Calculated properties

SevenNet-l3i5 (machine-learned potential) gives hexagonal ordered YGa0.5Al0.5O3 [P-6m2] (remark: without LO-TO splitting) a highest Γ-point phonon frequency of 751 1/cm. DFT (LDA) predicts that rhombohedral YSc2In2N5 [R3m] ((0001) plane strained biaxially by +1.6%) has a strain perpendicular to the (0001) plane of -0.913 %. DFT-PBE gives trigonal GeSi5C6 [P3m1] a lattice parameter a of 3.122 angstrom, a lattice parameter c of 15.32 angstrom, a density ρ of 3.661 g/cm^3 and a mean nearest-neighbour distance of 1.903 angstrom. DFT-r2SCAN predicts that monoclinic V6CN5 [P2/m] ((001) plane strained biaxially by -1%) has a longest N bond length in the first coordination shell of 2.100 angstrom and a strain perpendicular to the (001) plane of 0.799 %. GFN1-xTB (tight binding) gives willemite-II Si3N4 [I-43d] (remark: doubtful) a harmonic mean of the directional hole effective masses of 2.415 m0. PBE+D3(BJ) predicts that CuAlI3Br [Cm] has an electron band mass of 0.65 m0. DFT-PBE predicts that rhombohedral HfTi3NbN5 [R3m] (+1% biaxial strain parallel to (0001), zero out-of-plane strain) has a density of electronic states g(E) within roughly 0.2 eV on either side of the Fermi level of 0.429 states/eV per atom, an E(ε) − E(0) of 3.727 meV atom⁻¹ and a mean biaxial stress (tension positive) of 5.935 GPa. DFT-PBE gives a sheet of Ge2SSe an electron affinity (EA) of 3.35 eV. PET-OMAD-S (machine-learned potential) gives orthorhombic ZrAg5Sn2 [Pmm2] ((100) plane strained biaxially by +1%) (remark: doubtful: it relaxed to a cell whose proportions differ from the given one's by over 8%) an E(ε) − E(0) of 1.647 meV atom⁻¹ and a mean biaxial stress (tension positive) of 1.369 GPa. DFT-PBEsol predicts that monoclinic BaLaBiCl8 [C2] (+1% axial strain in the [010] direction) (remark: doubtful) has an electron band mass of 1.09 m0. DFT (LDA) gives BaSrTi2O6 [Cm] a calculated band gap Eg of 2.28 eV. As measured, BaSrTi2O6 (alloy, Pm-3m) has a band gap of 3.46 eV (film, optical absorption edge). DFT (LDA) gives cubic NaTaO3 [Pm-3m] (+1% biaxial strain in the (001) plane) a V/N of 12.3 A^3/atom. Measurements on unstrained NaTaO3 (Pm-3m) find a volume of 12.15 Å³/atom (diffraction).